Computed values

AgLi₅O₄ (C2/m, no. 12) by r2SCAN → E_form -1.4 eV per atom
Heusler Rh₂LiSi by r2SCAN → D_calc 8.45 g/cm^3, signed distance to the hull of all other phases (positive above) -170 meV per atom, atomisation energy per atom 5.16 eV per atom, density of states at the Fermi level 0.23 per eV per atom
ReVBr₆ (R3̄, no. 148) by r²SCAN+U → magnetic moment 0.0 Bohr magnetons per atom
Li3Ni2MnO6 (C2/m) by r2SCAN → theoretical energy gap 0.0 eV
zinc-blende BePo (F-43m) by HSE06 → theoretical energy gap 2.2 eV
Y₃SbSe₆ (P2₁/m, no. 11) by r²SCAN+D4 → volume 29 Å^3/atom
NbThN₂ (R3̄m, no. 166) by r2SCAN → theoretical energy gap 0.0 eV
TlCu4Br5 (I-4) by r²SCAN+rVV10 → volume 25 Å^3/atom
Rh2VGe (I4/mmm) by PBE → volume 14 Å^3/atom
Bi₂Ti₂SrO (P4/mmm, no. 123) by PBEsol+DMFT at 600 K with a fixed double counting → spectral weight on magnetic ions normalised to the total at the poorer edge of the DMFT energy gap, assigned 0 if there is no gap or a broad band sets it 0.0 %
hexagonal YAlO3 (P63/mmc) by HSE06 → theoretical energy gap 5.3 eV
HgK₄As₂ (R3̄m, no. 166) by DD-RSH-CAM with spin-orbit coupling → theoretical DD-RSH-CAM direct–fundamental gap difference E_g,dir − E_g 0.00 eV
L12 SnPd₃ (Pm3̄m, no. 221) by r2SCAN → volume 16 Å^3/atom [experiment: volume 15.61 Å³/atom (diffraction)]
brownmillerite-type Al₂Ca₂O₅ by DD-r²SCANH → offset of the lowest direct gap above the band gap computed with DD-r²SCANH 0.00 eV
ErB₃O₆ (P2₁, no. 4) by PBE → volume 9 Å^3/atom
Nb₄Ba₃O₁₃ (I4/mmm, no. 139), no spin by r2SCAN → volume 14 Å^3/atom
cubic FeBaO₃ by r²SCAN+rVV10 → maximum magnetic moment on an individual atom 3.28 Bohr magnetons, volume magnetization μ_0M 0.77 T, magnitude of the spin polarisation P at the Fermi energy 94 %, energy of the lowest non-ferromagnetic order relative to the ferromagnetic state 13 meV per magnetic atom [experiment: saturation moment per atom 0.7 μB (cubic perovskite, powder, in a saturating field, magnetisation)]
ScIn2I7 (P1) by HSE06 → theoretical E_g (direct) 2.90 eV
AgCePO (R3̄m, no. 166) by HSE06 → theoretical E_g (direct) 1.11 eV
Lu3CuSiS7 (P63) by r²SCANh → magnetic moment 0.0 Bohr magnetons per atom
ErAl₃B₄O₁₂ (R32, no. 155) by PBE → E_form -2.8 eV per atom
TaOsRb₂O₆ (Imma, no. 74) by r2SCAN → volume 15 Å^3/atom
Lu₂LiSb₃ (P6₃/mmc, no. 194) by HSE06 → theoretical energy gap 0.0 eV
PdCs₄IBr (I2₁2₁2₁, no. 24) by r²SCAN+rVV10 → E_form -1.1 eV per atom